Calculated properties

OFR2 predicts that Ta5Pd (Cmmm, No. 65) has an average DOS within approximately ±0.4 eV of the Fermi level of 0.912 states/eV per atom.
AM05 predicts that Cu2Sb-type MnAlGe (ε = +2% along [001], all other strain components zero) has an average DOS within approximately ±0.2 eV of the Fermi level of 0.419 states/eV per atom, a spin polarisation of the electronic states near the Fermi level of 14.98 % and a largest atomic spin magnetic moment of 2.229 μ_B. Measurements on unstrained MnAlGe (P4/nmm) find an ordered moment of 1.4 μB (powder, for Mn, neutron diffraction).